First-principles data

GeMg₄O₅ (I4/mmm) by mBJ → median energy of the optical transitions 4.178 eV
VCo₂Ga (Pm-3m) by GGA-PBEsol → volume 12 Å³/atom [measured: VCo2Ga (Fm-3m): volume 12.08 Å³/atom (diffraction)]
PdIn (P6/mmm) by WC (remark: doubtful: it includes the strain energy of another functional's geometry) → energy relative to the CsCl type structure 22.03 meV/atom
Pd₂In₃Bi (Fmm2) by HSE06 hybrid DFT → density of states within about 0.2 eV of the Fermi level 0.308 states/eV per atom, shear modulus (Hill average) 27.54 GPa, Young's modulus (Hill average) 74.45 GPa, Poisson's ratio (Hill average) 0.352, longitudinal speed of sound in a polycrystal 3.475 km/s, transverse speed of sound in a polycrystal 1.662 km/s